Calculated properties

compound	symmetry	case	lab value	theory	remark	result
Al8Cu4Ca	I4/mmm	-	-	r2SCAN	-	phonon contribution to the Helmholtz free energy (T = 50 K) 41 meV per atom; phonon contribution to the Helmholtz free energy (T = 100 K) 39 meV per atom; phonon contribution to the Helmholtz free energy (T = 200 K) 26 meV per atom; phonon contribution to the Helmholtz free energy (T = 298 K) 3 meV per atom; phonon contribution to the Helmholtz free energy (T = 600 K) -108 meV per atom; phonon contribution to the Helmholtz free energy (T = 1000 K) -315 meV per atom
In3Ru	P42/mnm	-	-	r2SCAN + SOC	The undoped crystal's own electrons and holes change the coefficient by 10 μV/K or more up to 10¹⁹ per cm³ at 600 K and up to 10²⁰ at 900 K, and the second set's often at heavier doping and lower temperature too. Those values hang on the gap, and on giving electrons and holes the same relaxation time. HSE06 gives these bands a gap of 0.56 eV	undoped a-axis Seebeck coefficient at room temperature 300 μV/K; undoped a-axis Seebeck coefficient at 600 K 202 μV/K; undoped a-axis Seebeck coefficient at 900 K 168 μV/K; intrinsic c-axis thermopower at room temperature 375 μV/K; intrinsic c-axis thermopower at 600 K 261 μV/K; intrinsic c-axis thermopower at 900 K 166 μV/K
PdNb2S6	C2/m	-	-	r2SCAN + SOC	The undoped crystal's own electrons and holes change the coefficient by 10 μV/K or more up to 10²⁰ per cm³ at 300 K, up to 10²⁰ at 600 K and up to 10²¹ at 900 K, and the second set's often at heavier doping and lower temperature too. Those values, of which some even have their sign reversed, hang on the overlap, and on giving electrons and holes the same relaxation time. r2SCAN can close a real gap. HSE06 gives these bands a gap of 0.01 eV	intrinsic electron or hole concentration at room temperature 3.9e+20 cm⁻³; intrinsic electron or hole concentration at 600 K 4.2e+20 cm⁻³; intrinsic electron or hole concentration at 900 K 4.8e+20 cm⁻³
TiFeBi2O6	P1	-	-	HSE06	-	optical dielectric constant 5.81; refractive index 2.41; birefringence Δn 0.109; normal-incidence reflectivity from ε_∞ 0.171; electronic polarisability 19.0 Å³ per formula unit
Cu4Si	I4/m	-	-	r2SCAN	-	superconducting critical temperature T_c at μ* = 0.10 0.00 K; superconducting critical temperature T_c at μ* = 0.16 0.00 K
Pd3B	Pnma	-	-	r2SCAN	-	root-mean-square displacement of Pd along one axis at 0 K 0.036 Å; root-mean-square displacement of B along one axis at 0 K 0.066 Å
CaF2	Pnma	-	CaF2 (Fm-3m): electronic permittivity 2.056 (at visible frequencies), refractive index 1.434 (at 589 nm), size of the birefringence 0.0025 (evaporated film, from columnar microstructure, optic axis normal to film)	HSE06	-	optical dielectric constant 2.25; refractive index 1.50; birefringence Δn 0.003; normal-incidence reflectivity from ε_∞ 0.040; electronic polarisability 2.58 Å³ per formula unit
Sc3GeN	P4/mbm	-	-	r2SCAN	-	rms displacement of Sc along c at 298 K 0.080 Å; √⟨u_⊥c²⟩ of Sc at 298 K 0.084 Å; rms displacement of Ge along c at 298 K 0.082 Å; √⟨u_⊥c²⟩ of Ge at 298 K 0.093 Å; rms displacement of N along c at 298 K 0.071 Å; √⟨u_⊥c²⟩ of N at 298 K 0.068 Å
KNO3 phase IV	Pnma	holes	-	r2SCAN + SOC	The holes are so heavy that they may hop rather than move in bands, which the calculation assumes	Seebeck coefficient at 900 K and a carrier concentration of 1e+18 cm⁻³ 868 μV/K; Seebeck coefficient at 900 K and a carrier concentration of 1e+19 cm⁻³ 669 μV/K; Seebeck coefficient at 900 K and a carrier concentration of 1e+20 cm⁻³ 470 μV/K; Seebeck coefficient at 900 K and a carrier concentration of 1e+21 cm⁻³ 270 μV/K
Ca2Ag3TaO6	C2/m	-	-	r2SCAN	-	mean onsite force constant of the silver atoms 129 N/m; mean onsite force constant of the calcium atoms 152 N/m; mean onsite force constant of the tantalum atoms 418 N/m; mean onsite force constant of the oxygen atoms 197 N/m
half-Heusler BiAuCa	-	-	-	r2SCAN	-	ħω_max 24 meV
CsCl-type TlI	-	-	-	r2SCAN+rVV10	-	average Tl vibrational frequency ω_av 34 1/cm; average I vibrational frequency ω_av 57 1/cm
SrZrP2O8	P-1	holes	-	HSE06 + SOC	-	Seebeck coefficient at room temperature and a carrier concentration of 1e+18 cm⁻³ 681 μV/K; Seebeck coefficient at room temperature and a carrier concentration of 1e+19 cm⁻³ 483 μV/K; Seebeck coefficient at room temperature and a carrier concentration of 1e+20 cm⁻³ 288 μV/K; Seebeck coefficient at room temperature and a carrier concentration of 1e+21 cm⁻³ 122 μV/K
Sn2Ru	I4/mcm	-	-	PBEsol + SOC	-	ρ_a(300 K) 19 μΩ·cm; resistivity parallel to c at room temperature 39 μΩ·cm
Li2B3O4F3	P212121	-	-	r2SCAN	-	rms displacement of O along the a axis at 298 K 0.161 Å; root-mean-square displacement of oxygen atoms along b at 298 K 0.087 Å; rms displacement of O along c at 298 K 0.098 Å; rms displacement of F along the a axis at 298 K 0.138 Å; root-mean-square displacement of fluorine atoms along b at 298 K 0.164 Å; rms displacement of F along c at 298 K 0.144 Å
α-FeO2H	-	absolute temperature 600 K	-	r2SCAN+U	-	lattice thermal conductivity along the a axis 4.6 W/m·K; κ_L along b 9.1 W/m·K; lattice thermal conductivity along [001] 5.2 W/m·K
YPSe4	P-1	-	-	r2SCAN + SOC	-	intrinsic electron or hole concentration at 900 K 3.5e+16 cm⁻³
Al2AuAgTe4	I-42m	-	-	r2SCAN and r2SCAN+rVV10	-	highest linear electro-optical (Pockels) coefficient 5.06 pm/V; maximum electro-optic figure of merit n³r 135 pm/V; largest electro-optic n³r normalised to the permittivity along the field 11.8 pm/V
L12 Ru3Nb	-	-	-	r2SCAN	-	mean onsite force constant of the niobium atoms 133 N/m; mean onsite force constant of the ruthenium atoms 151 N/m
Ba2MgBi2	Ibam	-	-	r2SCAN + SOC	The undoped crystal's own electrons and holes change the coefficient by 10 μV/K or more up to 10¹⁸ per cm³ at 600 K and up to 10¹⁹ at 900 K, and the second set's often at heavier doping and lower temperature too. Those values hang on the gap, and on giving electrons and holes the same relaxation time. r2SCAN usually makes a gap too narrow. HSE06 gives these bands a gap of 0.51 eV	intrinsic electron or hole concentration at room temperature 4.2e+15 cm⁻³; intrinsic electron or hole concentration at 600 K 8.7e+17 cm⁻³; intrinsic electron or hole concentration at 900 K 7.7e+18 cm⁻³
Sr2Ag(BO3)2	C2/m	-	-	r2SCAN	without LO-TO splitting	highest-frequency Γ mode without LO–TO splitting 1341 1/cm
TaLiTeO6	R3	-	-	r2SCAN	-	phonon contribution to the Helmholtz free energy (T = 50 K) 74 meV per atom; phonon contribution to the Helmholtz free energy (T = 100 K) 73 meV per atom; phonon contribution to the Helmholtz free energy (T = 200 K) 66 meV per atom; phonon contribution to the Helmholtz free energy (T = 298 K) 53 meV per atom; phonon contribution to the Helmholtz free energy (T = 600 K) -24 meV per atom; phonon contribution to the Helmholtz free energy (T = 1000 K) -181 meV per atom
Mo4Y2O15	P21/c	-	-	r2SCAN	-	percentage change in lattice constant a for a volume change of 1% 0.45; axial strain ε_b (%) at a volume strain of 1% 0.10; linear strain along c (%) per 1% increase in volume 0.37
AlScTeO6	P-31c	holes	-	HSE06 + SOC	-	(S²σ/τ)_max at room temperature 27 ×10¹⁰ W/(m K² s); (S²σ/τ)_max at T = 600 K 41 ×10¹⁰ W/(m K² s); (S²σ/τ)_max at T = 900 K 44 ×10¹⁰ W/(m K² s)